Calculated properties

InTe, two-dimensional crystal; LDA (VWN); calculated band gap: 1.59 eV
FeTiLa2O6 (P4/mmm, tetragonal); MACE-MPA-0 (machine-learned potential); mean atomic volume: 12.4 Å³ per atom
wurtzite AlSb; r2SCAN+D3(BJ); isotropic shear modulus μ (Hill approximation): 31.82 GPa; Hill-averaged Young's modulus: 80.66 GPa; stiffness matrix element C11: 104.9 GPa; stiffness matrix element C12: 39.37 GPa; stiffness matrix element C13: 27.27 GPa [lab value: AlSb (F-43m): Young's modulus = 83 GPa (polycrystal, 298 K); AlSb (zincblende, F-43m): shear modulus = 31.1 GPa (isotropic polycrystal average)]
wurtzite ZnSe (P63mc, hexagonal), +3% biaxial strain in (0001), no Poisson relaxation; GLLB-SC; electron effective mass: 0.11 mₑ [lab value: unstrained ZnSe (F-43m): electron mass = 0.17 m_e]
Ga5P4As (R3m); GGA-PBEsol; hole conductivity effective mass (directional harmonic mean): 0.194 mₑ; isotropic shear modulus μ (Hill approximation): 50.96 GPa; Hill-averaged Young's modulus: 126.5 GPa; stiffness matrix element C11: 158.2 GPa; stiffness matrix element C12: 48.09 GPa
Os (P63/mmc), at 7.5 GPa; GGA-PBE; mean atomic volume: 13.9 Å³ per atom [lab value: Os (P63/mmc) at ambient pressure: volume = 13.99 Å³/atom (diffraction)]
MoSi3C4 (P3m1, trigonal); MACE-MPA-0 (machine-learned potential); stiffness matrix element C44: 76.78 GPa; ν_H: 0.268; longitudinal sound speed in the polycrystalline material: 8.695 km s⁻¹; polycrystalline transverse sound velocity: 4.897 km s⁻¹; Debye temperature from elastic constants: 728.1 K
MgPb2Se2Te (P-3m1, trigonal), +0.8% uniaxial deformation along [0001]; GGA-PBEsol; calculated lowest direct band-gap energy E_dir: 0.762 eV
GeSb2Se2Te2 (R-3m), at 1 GPa; GGA-PBEsol; change in cell volume: -1.700 %
MnSrO3 (Pm-3m, cubic), under an applied pressure of 4.5 GPa; r²SCAN; incompressibility: 207 GPa [lab value: MnSrO3 (6-layer polytype, P63/mmc) at ambient pressure: bulk modulus = 143.7 GPa (powder, synchrotron XRD in diamond anvil cell)]
CdZnO2 (R3m), -1% biaxial strain in the (11-20) plane; SevenNet-l3i5+D3(BJ) (machine-learned potential); E_strain: 1.368 meV/atom; mean in-plane stress (negative in compression): -1.507 GPa
ZnCdSeTe (P3m1, trigonal); Stillinger-Weber (force field); lowest zone-center optical phonon frequency (negative if imaginary): 69.00 cm^-1